Cd4ZnSSe4 (Imm2), +1.5% [100]/[010] shear strain | DD-RSH-CAM | calculated energy gap 1.75 eV
Al2IrRu2Ti (Cmmm) | optB86b-vdW | calculated energy gap 0.00 eV
Ta2Pd (P4/nmm) | optB88-vdW | calculated energy gap 0.00 eV
Ga2Te3 (C2/m) | revM06 | calculated energy gap 2.17 eV [measured: Ga2Te3 (defect zincblende, F-43m): band gap = 1.35 eV]
ZnMgPd4Ca4 (C2/m) | HSE | calculated energy gap 0.00 eV
Cu2HgSiSe4 (I-42m), -4.5% biaxial strain in the (001) plane, other dimensions held | HISS+SOC | calculated energy gap 1.88 eV
1T-PdSe2, at p = 10 GPa | HSE12s | calculated energy gap 0.00 eV [measured: PdSe2 (distorted pyrite-type orthorhombic, Pbca) at ambient pressure: band gap = 0.4 eV]
Al5AgTi4 (P4/mmm) | HSE | calculated energy gap 0.00 eV
HgO (P3221), +1.6% uniaxial strain along [0001] | B3PW91 | calculated energy gap 3.03 eV [measured: unstrained HgO (Pnma): band gap = 1.9 eV (powder)]
Sn2ZrS5Se (P3m1), at the lattice parameters of TiSn2S5Se | HSE06+D3(BJ) | calculated energy gap 0.80 eV
Mg4BiSbN6 (Cm) | GW (G0W0 from r²SCAN) | calculated energy gap 2.15 eV
BiOsBa2O6 (R-3), under uniaxial strain of +1.5% in the [1-100] direction | HSE (remark: not the ground state) | calculated energy gap 2.10 eV
Ga2AsSb (Cm) | HSE | calculated energy gap 0.71 eV [measured: GaAs0.5Sb0.5 (alloy, F-43m): band gap = 0.81 eV]
MgBa2SbO6 (Fm-3m) | HSE | calculated energy gap 0.00 eV
half-Heusler BiRhZr, biaxially strained by +1% in the (001) plane | RS-DDH | calculated energy gap 1.16 eV
cubic MgO2, biaxially strained by -2% in the (001) plane | M11 | calculated energy gap 12.25 eV [measured: MgO2 (Pa-3): optical gap = 4.41 eV (nanostructure, UV-Vis absorption)]